DFT results

Ba3PbO4 in Cmmm by MACE-MPA-0 (machine-learned potential) -> enthalpy of formation -2.23 eV/atom
AuCl3 in P21/c, +4.5% shear strain between [001] and [010] by r2SCAN+D3(BJ) -> average nearest-neighbor distance ⟨dNN⟩ 2.283 Å, minimum first-shell distance around Au 2.255 Å, longest Au–X distance (X = first-shell neighbor) 2.358 Å
CsCl-type ScRh by PBEsol -> enthalpy of formation -1.01 eV/atom [experimental value: formation enthalpy -189 kJ/mol]
Cs4Mg2Cd2Sb3As in Fmm2, at 1.5 GPa by r2SCAN -> me* 0.23 m_0
lonsdaleite Si, +1.5% shear strain between [0001] and [1-100] by LDA -> calculated energy gap 0.26 eV [experimental value: unstrained Si (4H, P63/mmc): optical gap 1.2 eV (single crystal)]
tetrataenite (NiFe), +6.75% shear strain between [001] and [110] by PBEsol -> total magnetic moment per atom 1.58 Bohr magnetons per atom [experimental value: unstrained Fe0.5Ni0.5 (alloy, Fm-3m): saturation moment per atom 1.69 μB (experimental value quoted from Swartzendruber et al.)]
Sn2Zn5S7 in R3m by HISS (remark: doubtful: the gap is so narrow that the bands may be inverted) -> me* 0.87 m_0
TaRh in Cmmm by PBEsol -> Fermi velocity averaged over the Fermi surface 4.343 10⁵ m/s